According to DFT-PBEsol, the tungsten ruthenium oxide WRu3O8 in #71 has a bulk modulus of 275 GPa. According to DFT-PBEsol, Br1 Cs1 H1 I1 in #6 has a volume of 40.9 Å³ per atom. According to HSE06+D3(BJ), the tantalum niobium silver chloride TaNbAgCl12 in #1 (remark: doubtful: the average over energy may be far from the value at the Fermi level itself, and can even change the other way) has a density of states within about 0.4 eV of the Fermi level of 0.184 states/eV per atom. Experimentally, Sr2SnO4 (Cmce) has an optical gap of 4.6 eV (roughly, at an unstated temperature, by optical absorption). According to DFT-HSE06, distrontium stannate (Sr2SnO4) in #64 has a computed band gap of 4.61 eV. According to PET-OMAD-S (machine-learned potential), Au1 Li5 O2 Te1 in #123 has a lowest optical phonon at the zone centre (negative if imaginary) of 60.74 cm⁻¹. At the optB88-vdW level, Sn3Ge2Si3 in Cm (remark: doubtful: it includes the strain energy of another functional's geometry) shows an energy of formation of 0.14 eV per atom. At the DFT-HSE06 level, the Sr-Mn-Sn compound SrMn2Sn2 in #139 shows a computed band gap of 0.00 eV. According to rigid-ion Morse (force field), Ca2SiGe3O10 in P-1 has a shear modulus (Hill average) of 35.48 GPa, a Young's modulus (Hill average) of 94.44 GPa, a highest zone-centre vibration of the computed cell of 946.9 cm⁻¹, an energy of mixing from CaGe2O5 and CaSi2O5 in the C2/c structure of 45.93 meV/atom, a Poisson's ratio (Hill average) of 0.331 and a longitudinal speed of sound in a polycrystal of 5.653 km/s. According to PET-MAD-S 1.6 (machine-learned potential), Cd4 S2 Te3 Zn1 in #160 has an energy of formation of -0.65 eV per atom. According to OFR2, the W-Mo compound WMo5 in #164 has a density of states within about 0.2 eV of the Fermi level of 0.577 states/eV per atom. According to SevenNet-0 (machine-learned potential), the Ca-La-Zn compound CaLa7Zn2 in #38 has a bulk modulus of 26 GPa. At the DFT-PBEsol level, TaNbAsP in Pc (+1.5% biaxial strain in the (010) plane) (remark: without LO-TO splitting) shows a top optical phonon of 366 cm⁻¹. At the SevenNet-l3i5 (machine-learned potential) level, the Hf-W-Ni compound Hf2WNi in #123 (lattice parameters set to Ti2WNi values) (remark: without LO-TO splitting) shows a top optical phonon of 230 cm⁻¹. According to SCAN, the sodium silver bromide NaAg4Br5 in #139 ((001) biaxial strain, ε = -0.8%) has a computed smallest direct gap of 2.673 eV. According to DFT-PBEsol, Mg3ZnO4 in P-6m2 (+1% uniaxial strain along [11-20]) has a volume of 11.1 Å³ per atom. At the DFT-PBEsol level, the chromium iron scandium nitride CrFe2ScN in #123 (lattice parameters set to MoFe2ScN values) shows a density of states within about 0.4 eV of the Fermi level of 1.003 states/eV per atom, a spin polarisation near the Fermi level of -8.37 %, a highest zone-centre vibration of the computed cell of 492.6 cm⁻¹ and a largest spin moment on one atom of 1.307 μB. According to DFT (LDA), P1 Rh1 Te1 in #198 has a volume of 17.8 Å³ per atom. According to DFT-r2SCAN, BaSrIrNiO6 in F-43m (remark: without LO-TO splitting) has a top optical phonon of 736 cm⁻¹. According to rev-vdW-DF2, the Rh-Sn compound RhSn2 in #225 (remark: without LO-TO splitting) has a top optical phonon of 142 cm⁻¹. At the DFT-PBEsol level, the Ta-Au compound Ta2Au in #129 shows an energy of formation of -0.14 eV per atom. According to DFT-PBEsol, Al3 As1 P1 Sb1 in #8 has a transverse speed of sound in a polycrystal of 3.220 km/s and an elastic Debye temperature of 370.2 K. Experiment gives NbB (Cmcm) a volume of 11.39 Å³/atom (diffraction). At the rev-vdW-DF2 level, niobium monoboride (NbB) in #11 shows a volume of 11.4 Å³ per atom. According to PET-OMat-S (machine-learned potential), FePbF6 in R-3 has an elastic constant C44 of 22.64 GPa, a Poisson's ratio (Hill average) of 0.063, a longitudinal speed of sound in a polycrystal of 2.615 km/s, a transverse speed of sound in a polycrystal of 1.786 km/s and an elastic Debye temperature of 226.5 K. At the DFT-PBEsol level, the Ca-Pt compound CaPt5 in #191 (lattice parameters set to CePt5 values) shows a density of states within about 0.2 eV of the Fermi level of 0.607 states/eV per atom.